DFT results

Within SCAN, magnesium hexafluorostannate (MgSnF₆) (#163) (remark: doubtful: it includes the strain energy of another functional's geometry) is found to have a formation enthalpy of -3.1 eV/atom.
Within r²SCAN+D3(BJ)+SOC, La₅Zn₂Sn (#140) is found to have a theoretical band-gap energy of 0.0 eV.
CsAgPdSe₂ (#44) was studied in MACE-MPA-0 (machine-learned potential), where its formation enthalpy equals -0.4 eV/atom.
Within PBEsol, Hf₃Ga₃Al₂ (#47) (on the lattice of Ti3Ga3Al2) is found to have a bulk modulus of 184 GPa.
Ti₂W₃ (#166) was studied in RPA@r²SCAN, where its formation enthalpy equals 0.0 eV/atom.
MnZn₃Pt₁₂ (#229) was studied in PBEsol (remark: without LO-TO splitting), where its highest-frequency Γ mode without LO–TO splitting equals 210 cm-1.
Within vdW-DF, RuCoCuAl (#99) is found to have an electronic DOS in a window of about ±0.2 eV centered on the Fermi energy of 1.227 states/eV per atom, an average electron speed at the Fermi level of 2.561 10⁵ m/s, a spin polarization near the Fermi level of -35.22 % and a maximum site-projected spin moment of 0.914 Bohr magnetons.
TaMo2W3Al2 (C2) was studied in PBEsol, where its formation enthalpy equals -0.2 eV/atom.
Within MACE-MPA-0 (machine-learned potential), Ba₂PbO₂S₂ (#11) is found to have a bulk modulus of 30 GPa.
Within HSE06, Ni2AlIn (Pmma) (+2.4% shear strain between [010] and [100]) is found to have an electronic DOS in a window of about ±0.4 eV centered on the Fermi energy of 0.323 states/eV per atom, an energy relative to the unstrained structure of 1.346 meV/atom and a shearing stress of 1.145 GPa.
Bi₂RuFeO₆ (#166) was studied in AM05 (remark: doubtful: it includes the strain energy of another functional's geometry), where its formation enthalpy equals -1.1 eV/atom.
Within v2-sregTM, TaZrW₂C₃ (#160) is found to have a theoretical band-gap energy of 0.0 eV.
Within AM05, Rh₇Al (#225) is found to have an electronic DOS in a window of about ±0.2 eV centered on the Fermi energy of 0.951 states/eV per atom.
Within HSE06, Ag₃RhCo₆ (#156) (on the lattice of Ir3RhCo6) is found to have a theoretical band-gap energy of 0.0 eV.
Within PBEsol, CuGeSiP₃ (#8) (Cm order with 57% unlike pairs) is found to have an atomic volume of 18 A^3/atom.
KBrCl₆ (#12) was studied in PBEsol, where its theoretical band-gap energy equals 1.7 eV.
Within PBEsol, PdIn₂ (#225) is found to have a lowest zone-center optical phonon frequency (negative if imaginary) of 130.9 cm-1.
Within LDA, Na₂HI (#123) (remark: without LO-TO splitting) is found to have a highest-frequency Γ mode without LO–TO splitting of 334 cm-1.
Within PBEsol, RbSeO2F (P21/m) (+1.6% biaxial strain in the (001) plane) is found to have an energy relative to the unstrained structure of 0.898 meV/atom and an average in-plane normal stress (+ tensile, − compressive) of 0.671 GPa.
Within TM, Zr2S3 (C2/m) (-2.25% uniaxial strain along [100]) is found to have an electronic DOS in a window of about ±0.2 eV centered on the Fermi energy of 0.466 states/eV per atom.
Within PBEsol, Sn₆SSeTe₄ (#8) is found to have a formation enthalpy of -0.3 eV/atom.
Ca₂PdAu₃Al₂ (#156) was studied in vdW-DF3-opt2 (remark: doubtful: it includes the strain energy of another functional's geometry), where its formation enthalpy equals -0.7 eV/atom.
Within GFN1-xTB (tight binding), Ga₅NPAs₃ (#1) (P1 order with 40% unlike pairs) is found to have a ΔE relative to the Cm ordered structure (42% unlike pairs) of 1.354 meV/atom.
Ti₁₅Ru (#221) was studied in PET-OMat-S (machine-learned potential), where its Hill shear modulus equals 31.17 GPa, its Hill-averaged Young's modulus equals 84.79 GPa, its C11 equals 131.5 GPa, its C12 equals 85.85 GPa, its C44 equals 38.42 GPa and its Poisson's ratio (Hill) equals 0.360.
Within HSE06, lithium hexahydridoplatinate(IV) (Li₂PtH₆) (#225) is found to have a theoretical band-gap energy of 3.9 eV.
NaBaVF₆ (#149) (-1% biaxial strain in the (0001) plane) was studied in PBEsol, where its maximum site-projected spin moment equals 1.796 Bohr magnetons, its energy relative to the unstrained structure equals 0.973 meV/atom and its average in-plane normal stress (+ tensile, − compressive) equals -0.643 GPa.
La₃Pd₄Ag₄ (#71) was studied in PBEsol, where its formation enthalpy equals -0.5 eV/atom.
Na2CaSiSe4 (I-42m) was studied in WC, where its formation enthalpy equals -1.2 eV/atom.
Experiment gives unstrained SrAlGeH (P3m1) a highest zone-centre phonon of 1250 cm⁻¹ (powder, infrared and inelastic neutron scattering). Within PBEsol, SrAlGeH (#156) (+2% biaxial strain in the (10-10) plane, other dimensions held) (remark: without LO-TO splitting) is found to have a highest-frequency Γ mode without LO–TO splitting of 1202 cm-1.
C16H12O2S9 (P-1) was studied in PBEsol+D3(BJ), where its hole effective mass (harmonic mean over directions) equals 3.481 m_0.
Within HSE06, YLi₂Sn₂ (#129) (remark: doubtful) is found to have an electronic DOS in a window of about ±0.2 eV centered on the Fermi energy of 0.325 states/eV per atom.
ZrTaCoNi3 (Cm) (Cm order with 42% unlike pairs) was studied in EAM (force field), where its Hill shear modulus equals 67.54 GPa, its Hill-averaged Young's modulus equals 177.8 GPa, its highest zone-center phonon frequency of the computed cell equals 397.9 cm-1, its energy relative to the R3m ordering equals -0.115 meV/atom, its Poisson's ratio (Hill) equals 0.317 and its longitudinal sound velocity v_l (polycrystalline) equals 4.853 km s⁻¹.